DD-r²SCANH with spin-orbit coupling predicts that NaCuS [P63/mmc] has a theoretical VBM–CBM gap of 1.89 eV.
DD-r²SCANH with spin-orbit coupling gives lutetium oxychloride [No. 166] a theoretical VBM–CBM gap of 7.56 eV.
PBEsol gives CoH₇Mg [No. 15] a theoretical VBM–CBM gap of 2.92 eV.
HSE06 predicts that Cs2HfF6 [Fm-3m] has a theoretical VBM–CBM gap of 9.48 eV.
r²SCAN gives In₂Pd₃ZnZr₂ [No. 115] a theoretical VBM–CBM gap of 0.00 eV.
HSE06 predicts that BaO₄Ra₃ [No. 194] has a theoretical VBM–CBM gap of 3.35 eV.
PBE gives silver gallium telluride [No. 122] a theoretical VBM–CBM gap of 0.18 eV. Experimentally, it has a band gap of 1.31 eV (chalcopyrite, 300 K, direct).
HSE06 gives BaP₃ [No. 12] a theoretical VBM–CBM gap of 1.17 eV.
HSE06 predicts that As₂Au₃Cs₃ [No. 166] has a theoretical VBM–CBM gap of 1.91 eV.
HSE06 gives PaRbS₃ [No. 194] a theoretical VBM–CBM gap of 2.02 eV.
HSE06 predicts that AgLi₇Lu₈O₁₆ [No. 8] has a theoretical VBM–CBM gap of 4.51 eV.
PBE predicts that Al₂CMgS₂ [No. 164] has a theoretical VBM–CBM gap of 0.33 eV.
HSE06 predicts that Ga₂H₇Na [No. 5] has a theoretical VBM–CBM gap of 5.68 eV.
HSE06 predicts that LaO₆Rb₃ [No. 189] has a theoretical VBM–CBM gap of 3.64 eV.
PBE gives MoO2Cl2 [Fmm2] a theoretical VBM–CBM gap of 2.58 eV.
HSE06 gives yttrium oxybromide [No. 139] a theoretical VBM–CBM gap of 5.87 eV.
HSE06 gives silicon [No. 152] a theoretical VBM–CBM gap of 1.77 eV. In the lab, Si (diamond cubic, Fd-3m) shows a band gap of 1.12 eV (300 K, absorptance spectroscopy with Tauc analysis).
DD-r²SCANH with spin-orbit coupling predicts that Te6ICl2 [Cm] has a theoretical VBM–CBM gap of 0.86 eV.
HSE06 gives Al₂AsTe [No. 194] a theoretical VBM–CBM gap of 1.57 eV.
HSE06 gives CsClO₄·H₂O [No. 4] a theoretical VBM–CBM gap of 7.59 eV.
PBE predicts that Cs2TiF6 [P-3m1] has a theoretical VBM–CBM gap of 4.93 eV.
r²SCAN predicts that Re₂Th₂U [No. 127] has a theoretical VBM–CBM gap of 0.00 eV.
HSE06 predicts that AgGaAl2O5 [P3m1] has a theoretical VBM–CBM gap of 3.28 eV.
r²SCAN gives PtSiZr [No. 186] a theoretical VBM–CBM gap of 0.00 eV.
HSE06 predicts that RbRhF4 [C2/c] has a theoretical VBM–CBM gap of 3.01 eV.
r²SCAN predicts that EuFe₂Ge₂ [No. 139] has a theoretical VBM–CBM gap of 0.00 eV.
HSE06 gives Y2B4O8(C2O4) [P-1] a theoretical VBM–CBM gap of 5.05 eV.
GW (G0W0 from r²SCAN) gives B₃HO₅ [No. 4] a theoretical VBM–CBM gap of 10.94 eV.
HSE06 gives BrI₅Pd₂ [No. 5] a theoretical VBM–CBM gap of 0.47 eV.
HSE06 gives CsI₃Sc [No. 194] a theoretical VBM–CBM gap of 0.85 eV.
HSEsol predicts that BaGe₂Se₆Zn [No. 144] (spin polarization neglected) has a theoretical VBM–CBM gap of 2.28 eV.
r²SCAN gives sodium manganese trifluoride [No. 1] a theoretical VBM–CBM gap of 2.68 eV.